DFT results

compound  symmetry  theory  remark  result  expt.
VMoC$_{2}$  P6$_{3}$/mmc  DFT (PBE)  -  maximum on-site magnetic moment 0.41 μB; magnetisation μ$_{0M}$ 0.00 T; modulus of the electron spin polarization P(E$_{F}$) 0.0 %; E(lowest non-FM order) − E(FM) -9 meV per magnetic atom  -
NbCo$_{3}$Rh$_{6}$  C2/m  r2SCAN meta-GGA  -  maximum on-site magnetic moment 2.24 μB; magnetisation μ$_{0M}$ 0.76 T; modulus of the electron spin polarization P(E$_{F}$) 25 %; E(lowest non-FM order) − E(FM) 7 meV per magnetic atom  -
Mg$_{2}$MnO$_{3}$  P2/c  HSE06 hybrid DFT  -  maximum on-site magnetic moment 4.22 μB; magnetisation μ$_{0M}$ 0.00 T; E(lowest non-FM order) − E(FM) -64 meV per magnetic atom  -
BaCr$_{2}$Cl$_{6}$  Cmcm  DFT (PBE)  -  maximum on-site magnetic moment 3.45 μB; magnetisation μ$_{0M}$ 0.40 T; modulus of the electron spin polarization P(E$_{F}$) 100 %; E(lowest non-FM order) − E(FM) 26 meV per magnetic atom  -
LiMn$_{3}$O$_{6}$  Pnnm  r2SCAN+U  -  maximum on-site magnetic moment 3.10 μB; magnetisation μ$_{0M}$ 1.19 T; modulus of the electron spin polarization P(E$_{F}$) 100 %; E(lowest non-FM order) − E(FM) 15 meV per magnetic atom  -
SrLa$_{4}$As$_{2}$Te  I4/mcm  DFT (PBE)  -  maximum on-site magnetic moment 0.11 μB; magnetisation μ$_{0M}$ 0.06 T; modulus of the electron spin polarization P(E$_{F}$) 2 %; E(lowest non-FM order) − E(FM) 0.8 meV per magnetic atom  -
Eu2SbAs  R-3m  r2SCAN meta-GGA  -  maximum on-site magnetic moment 6.63 μB; magnetisation μ$_{0M}$ 0.00 T; modulus of the electron spin polarization P(E$_{F}$) 0.0 %; E(lowest non-FM order) − E(FM) -34 meV per magnetic atom  -
Heusler GdPd$_{2}$Sn  -  DFT (PBE)  -  maximum on-site magnetic moment 6.97 μB; magnetisation μ$_{0M}$ 0.00 T; modulus of the electron spin polarization P(E$_{F}$) 0.0 %; E(lowest non-FM order) − E(FM) -3 meV per magnetic atom  -
KTcO$_{3}$  Pm$\bar{3}$m  r2SCAN meta-GGA  -  maximum on-site magnetic moment 0.70 μB; magnetisation μ$_{0M}$ 0.00 T; modulus of the electron spin polarization P(E$_{F}$) 0.0 %; E(lowest non-FM order) − E(FM) -33 meV per magnetic atom  -
CdI2-type MnI$_{2}$  -  r2SCAN+U  -  maximum on-site magnetic moment 4.65 μB; magnetisation μ$_{0M}$ 0.00 T; E(lowest non-FM order) − E(FM) -1 meV per magnetic atom  ordered moment 4.6 μB (CdI2 type, for Mn, helimagnetic phase)
Na$_{3}$Ni$_{2}$CoO$_{6}$  C2/m  r2SCAN+U  the magnetic order is undecided  maximum on-site magnetic moment 1.45 μB; magnetisation μ$_{0M}$ 0.00 T; E(lowest non-FM order) − E(FM) -14 meV per magnetic atom  -
Sm$_{2}$Bi  P$\bar{6}$2m  r2SCAN meta-GGA  4f moments left out  maximum on-site magnetic moment 0.25 μB; magnetisation μ$_{0M}$ 0.15 T; modulus of the electron spin polarization P(E$_{F}$) 26 %; E(lowest non-FM order) − E(FM) 5 meV per magnetic atom  -
Rb3CoO3(O2)  P21/m  r2SCAN+U  -  maximum on-site magnetic moment 2.12 μB; magnetisation μ$_{0M}$ 0.00 T; E(lowest non-FM order) − E(FM) -32.4 meV per magnetic atom  -
Sc$_{2}$Co$_{3}$Sb$_{2}$  R3m  DFT (PBE)  -  maximum on-site magnetic moment 0.76 μB; magnetisation μ$_{0M}$ 0.11 T; modulus of the electron spin polarization P(E$_{F}$) 86 %; E(lowest non-FM order) − E(FM) 17 meV per magnetic atom  -
Li2CrN2  Pna21  r2SCAN meta-GGA  -  maximum on-site magnetic moment 1.67 μB; magnetisation μ$_{0M}$ 0.47 T; modulus of the electron spin polarization P(E$_{F}$) 100 %; E(lowest non-FM order) − E(FM) 53.6 meV per magnetic atom  -
Cs$_{2}$NaVCl$_{6}$  Fm$\bar{3}$m  r2SCAN+U+rVV10  the magnetic order is undecided  maximum on-site magnetic moment 1.75 μB; magnetisation μ$_{0M}$ 0.09 T; E(lowest non-FM order) − E(FM) 0.0 meV per magnetic atom  -
Cu$_{2}$FeHfS$_{4}$  P$\bar{4}$m2  r2SCAN meta-GGA  the magnetic order is undecided  maximum on-site magnetic moment 3.33 μB; magnetisation μ$_{0M}$ 0.02 T; modulus of the electron spin polarization P(E$_{F}$) 6 %  -
ThMnNiGe$_{2}$  P4$_{2}$/mmc  r2SCAN meta-GGA  -  maximum on-site magnetic moment 3.44 μB; magnetisation μ$_{0M}$ 0.48 T; modulus of the electron spin polarization P(E$_{F}$) 27 %; E(lowest non-FM order) − E(FM) 64.9 meV per magnetic atom  -
OsVO4  I41md, No. 109  r2SCAN meta-GGA  -  maximum on-site magnetic moment 0.69 μB; magnetisation μ$_{0M}$ 0.00 T; E(lowest non-FM order) − E(FM) -12 meV per magnetic atom  -
BiCrCl6  P63  r2SCAN+U+rVV10  -  maximum on-site magnetic moment 2.69 μB; magnetisation μ$_{0M}$ 0.00 T; E(lowest non-FM order) − E(FM) -54 meV per magnetic atom  -
NaMnP  Pnma  r2SCAN meta-GGA  -  maximum on-site magnetic moment 3.92 μB; magnetisation μ$_{0M}$ 0.00 T; E(lowest non-FM order) − E(FM) -373 meV per magnetic atom  NaMnP (P4/nmm): ordered moment 3.63 μB (for Mn, at 15 K, by neutron diffraction)
TiFe$_{2}$  I4/mmm  r2SCAN meta-GGA  -  maximum on-site magnetic moment 2.56 μB; magnetisation μ$_{0M}$ 1.05 T; modulus of the electron spin polarization P(E$_{F}$) 36 %  TiFe2 (P63/mmc): ordered moment 1.4 μB (for Fe, the largest, on the 6h site, at 4 K)
LaMnO$_{3}$  Fdd2  DFT (PBE)  -  maximum on-site magnetic moment 3.03 μB; magnetisation μ$_{0M}$ 0.00 T; E(lowest non-FM order) − E(FM) -78 meV per magnetic atom  LaMnO3 (perovskite, Pnma): ordered moment 3.9 μB (for Mn)
Mn2Rh4Se3S5  R3m  r2SCAN meta-GGA  -  maximum on-site magnetic moment 4.14 μB; magnetisation μ$_{0M}$ 0.00 T; E(lowest non-FM order) − E(FM) -67 meV per magnetic atom  -
NiAs-type TiSe  -  r2SCAN meta-GGA  -  maximum on-site magnetic moment 1.02 μB; magnetisation μ$_{0M}$ 0.00 T; modulus of the electron spin polarization P(E$_{F}$) 0.0 %; E(lowest non-FM order) − E(FM) -57 meV per magnetic atom  -
NaFeO$_{3}$  Pnma  DFT (PBE)  -  maximum on-site magnetic moment 2.03 μB; magnetisation μ$_{0M}$ 0.00 T; modulus of the electron spin polarization P(E$_{F}$) 0.0 %; E(lowest non-FM order) − E(FM) -7 meV per magnetic atom  -
K$_{4}$Co$_{2}$Ta$_{2}$O$_{11}$  R$\bar{3}$m  r2SCAN+U  -  maximum on-site magnetic moment 2.88 μB; magnetisation μ$_{0M}$ 0.00 T; E(lowest non-FM order) − E(FM) -9 meV per magnetic atom  -
beta-NiO(OH)  -  r2SCAN meta-GGA  -  maximum on-site magnetic moment 1.61 μB; magnetisation μ$_{0M}$ 0.00 T; E(lowest non-FM order) − E(FM) -6 meV per magnetic atom  -
Fe$_{2}$Mo$_{3}$O$_{12}$  Pm  PBE+U  -  maximum on-site magnetic moment 3.92 μB; magnetisation μ$_{0M}$ 0.00 T; E(lowest non-FM order) − E(FM) -6 meV per magnetic atom  Fe2Mo3O12 (P21/c): ordered moment 4.34 μB (for Fe, neutron diffraction)
KCuFe$_{2}$S$_{4}$  P2  r2SCAN meta-GGA  -  maximum on-site magnetic moment 3.23 μB; magnetisation μ$_{0M}$ 0.00 T; E(lowest non-FM order) − E(FM) -531.1 meV per magnetic atom  -
Ta2Mn2Fe  I4/mmm  r2SCAN meta-GGA  -  maximum on-site magnetic moment 3.49 μB; magnetisation μ$_{0M}$ 0.00 T; modulus of the electron spin polarization P(E$_{F}$) 0.0 %; E(lowest non-FM order) − E(FM) -107.8 meV per magnetic atom  -
NaBa$_{2}$GdTe$_{4}$  I4/mmm  r2SCAN+rVV10  -  maximum on-site magnetic moment 7.03 μB; magnetisation μ$_{0M}$ 0.00 T; E(lowest non-FM order) − E(FM) -5 meV per magnetic atom  -